PBE+U run on SnCr2O4 (Ama2, orthorhombic) finished: maximum atom-resolved spin moment = 2.980 μB
PW91+U run on nickel bromide, 2D slab, lattice fixed to that of NiCl2 finished: maximum atom-resolved spin moment = 1.635 μB
PBE run on BaSrFeBiO6 (F-43m, cubic), uniaxially strained by +1% along [110] (remark: not the ground state) finished: maximum atom-resolved spin moment = 2.473 μB
PBE+U run on RbSrFeO3 (Cmce) finished: maximum atom-resolved spin moment = 4.110 μB
HSE06@PBE run on Li3MoF6 (Fm-3m, cubic), pressurized to 15 GPa finished: maximum atom-resolved spin moment = 2.397 μB
PBE+U run on Na4Cr3Fe3O12 (F222, orthorhombic) finished: maximum atom-resolved spin moment = 4.190 μB
PBE run on Ti2Cl3I3 (Amm2, orthorhombic) finished: maximum atom-resolved spin moment = 0.000 μB
PBE+U run on EuCdZn10 (I41/amd) finished: maximum atom-resolved spin moment = 6.730 μB
mBJ run on cobalt(II,III) oxide (Fd-3m, cubic), pressurized to 1.5 GPa finished: maximum atom-resolved spin moment = 3.074 μB [lab value: Co3O4 (spinel, Fd-3m) at ambient pressure: ordered moment = 3.4 μB (for Co, neutron diffraction)]
r2SCAN run on bismuth ferrite (P4mm, tetragonal), (001)-plane biaxial strain: +1.6% finished: maximum atom-resolved spin moment = 3.917 μB [lab value: unstrained BiFeO3 (rhombohedrally distorted perovskite, R3c): ordered moment = 4.11 μB (single crystal, for Fe)]
PBE run on Sr2FeTeO6 (Fm-3m, cubic) finished: maximum atom-resolved spin moment = 3.621 μB
PBEsol run on ramsdellite manganese dioxide finished: maximum atom-resolved spin moment = 2.530 μB [lab value: MnO2 (P42/mnm): ordered moment = 2.34 μB (for Mn)]
r2SCAN run on KNaCrO3 (C2/c) finished: maximum atom-resolved spin moment = 2.000 μB
rev-vdW-DF2 run on NbMo2ReS8 (P3m1, trigonal), under biaxial strain of +3% in the (0001) plane, other dimensions fixed (remark: doubtful) finished: maximum atom-resolved spin moment = 0.192 μB
PBE+U run on AgCuVO4 (Pnma) finished: maximum atom-resolved spin moment = 0.480 μB [lab value: ordered moment = 0.13 μB (for Cu, 0.13 K, neutron powder diffraction)]
PBE+U run on ScCrWO6 (P321, trigonal) finished: maximum atom-resolved spin moment = 2.940 μB
LDA run on Li3Ni2SbO6 (C2/m, monoclinic) finished: maximum atom-resolved spin moment = 1.479 μB [lab value: ordered moment = 1.62 μB (for Ni, low-temperature neutron powder diffraction)]
LDA run on VSnS4 (P3m1, trigonal), (0001)-plane biaxial strain: -2.25% finished: maximum atom-resolved spin moment = 1.068 μB
HSE06 run on MnGeTe2 (Pmmm, orthorhombic) finished: maximum atom-resolved spin moment = 4.403 μB
PBE+U run on sodium manganese dioxide (C2/m, monoclinic), lattice fixed to that of NaNiO2 finished: maximum atom-resolved spin moment = 3.775 μB [lab value: unstrained NaMnO2 (C2/m): ordered moment = 2.92 μB (for Mn, neutron powder diffraction)]
LDA (VWN) run on Ti2CoSi (F-43m), +2% biaxial strain in the (001) plane finished: maximum atom-resolved spin moment = 1.288 μB
PBE+U run on Cs2Li3CrO4 (Ibam) finished: maximum atom-resolved spin moment = 2.840 μB
rev-vdW-DF2 run on NiPSe3 (R3), +0.75% biaxial strain in the (0001) plane finished: maximum atom-resolved spin moment = 0.891 μB, strain energy = 1.002 meV per atom, mean biaxial stress (tension positive) = 1.058 GPa
PBE+U run on Ba3RhCrO6 (R-3c, rhombohedral) finished: maximum atom-resolved spin moment = 2.980 μB
RPBE run on MgCoTi2O6 (R3), +3.6% uniaxial strain along [1-100] finished: maximum atom-resolved spin moment = 2.586 μB
LDA run on La2ScFeO6 (P4/mmm), at 3 GPa (remark: doubtful) finished: maximum atom-resolved spin moment = 1.984 μB
HSEsol run on thiospinel manganese thiochromite (remark: not the ground state) finished: maximum atom-resolved spin moment = 4.414 μB [lab value: ordered moment = 4.7 μB (powder, for Mn, 4.2 K, neutron diffraction)]
AM05 run on BiFeO2S (P4mm) (remark: not the ground state) finished: maximum atom-resolved spin moment = 3.790 μB
PBE run on GdInO3 (C2/m), on the lattice of GdGaO3 finished: maximum atom-resolved spin moment = 6.762 μB
HSEsol run on VCr2AlO6 (R3, rhombohedral), (0001)-plane biaxial strain: -2% (remark: not the ground state) finished: maximum atom-resolved spin moment = 2.469 μB
PBEsol+U run on copper chromium disulfide (R3m, rhombohedral) finished: maximum atom-resolved spin moment = 3.144 μB [lab value: ordered moment = 2.37 μB (for Cr, by neutron diffraction)]
PBEsol run on Mn3TeO6 (R3) finished: maximum atom-resolved spin moment = 4.345 μB